Calculated properties

r2SCAN predicts that orthorhombic Ce3Ni2Ge7 [Cmmm] has an average volume per atom of 19.1 Å^3/atom. r2SCAN predicts that monoclinic ordered NiGe0.75Si0.25 [P21/m] has an average volume per atom of 12.9 Å^3/atom. r2SCAN gives tetragonal Lu2IrIn [P4/mmm] an average volume per atom of 21.9 Å^3/atom. r2SCAN predicts that tetragonal FePt8 [I4/mmm] has an average volume per atom of 15.0 Å^3/atom. HSE06 gives zinc-blende cadmium sulphide [F-43m] an average volume per atom of 25.5 Å^3/atom. As measured, it has a volume of 24.81 Å³/atom (diffraction). r²SCAN+rVV10 gives orthorhombic Li3AlGeO5 [Pna21] an average volume per atom of 10.2 Å^3/atom. r²SCANh gives triclinic Cu16Mo8O31S [P1] an average volume per atom of 14.5 Å^3/atom. PBEsol predicts that hexagonal V64Si31C32Sb [P-6m2] has an average volume per atom of 11.1 Å^3/atom. r2SCAN gives SrLa3Ru [Pm-3m] an average volume per atom of 37.4 Å^3/atom. r2SCAN predicts that monoclinic Cu16Fe8SbSi7Se32 [C2] has an average volume per atom of 21.4 Å^3/atom. r2SCAN gives monoclinic ordered Cd0.6Zn0.4Te0.2Se0.8 [C2] an average volume per atom of 27.3 Å^3/atom. r²SCAN+U predicts that monoclinic FeAlTiO5 [Cm] has an average volume per atom of 10.9 Å^3/atom. r²SCAN+rVV10 gives triclinic NiSn3Ge8Te12 [P1] an average volume per atom of 28.1 Å^3/atom. r2SCAN gives MgCdZn2Te4 [I-4] an average volume per atom of 31.4 Å^3/atom. r2SCAN gives orthorhombic MgHf3N4 [Cmmm] an average volume per atom of 11.3 Å^3/atom. r2SCAN gives trigonal Mg2TaIr3 [P-3m1] an average volume per atom of 15.1 Å^3/atom. HSEsol predicts that SrCd7Zn8Te12Se4 [P1] has an average volume per atom of 29.5 Å^3/atom. r²SCAN+rVV10 gives tetragonal OsGa3 [P42/mnm] an average volume per atom of 17.7 Å^3/atom. r2SCAN predicts that triclinic Cu6Zn3As4S12 [P1] has an average volume per atom of 19.1 Å^3/atom. r2SCAN gives tetragonal MgAs2 [I4122] an average volume per atom of 24.2 Å^3/atom. r²SCAN+rVV10 gives monoclinic Cu2SiS3 [Cc] an average volume per atom of 17.2 Å^3/atom. r²SCAN+rVV10 predicts that orthorhombic LaPtSn2 [Cmcm] has an average volume per atom of 25.0 Å^3/atom. r²SCAN+rVV10 predicts that tetragonal Ac5GeTe4 [I4/m] has an average volume per atom of 36.8 Å^3/atom. r2SCAN predicts that tetragonal Na2Au [I4/mcm] has an average volume per atom of 24.9 Å^3/atom. Experiment gives it a volume of 25.31 Å³/atom (diffraction). r²SCAN+U predicts that triclinic SrMn2(PO4)2 [P-1] has an average volume per atom of 13.2 Å^3/atom. r²SCAN+rVV10 gives IrW7Se16 [Amm2] an average volume per atom of 20.8 Å^3/atom. r2SCAN predicts that LaAgSi2 [Cmcm] has an average volume per atom of 20.9 Å^3/atom. r2SCAN gives cubic Mg3BeTe4 [P-43m] an average volume per atom of 30.7 Å^3/atom. r2SCAN predicts that hexagonal KCuSe [P63/mmc] has an average volume per atom of 24.1 Å^3/atom. Experimentally, it has a volume of 24.06 Å³/atom (diffraction). r²SCAN+rVV10 predicts that orthorhombic Cs2Hg3Se4 [Ibam] has an average volume per atom of 32.1 Å^3/atom. r2SCAN gives trigonal KMg3Al8 [P3m1] an average volume per atom of 19.8 Å^3/atom. r2SCAN predicts that cubic Hf2TcIr [Fm-3m] has an average volume per atom of 17.1 Å^3/atom.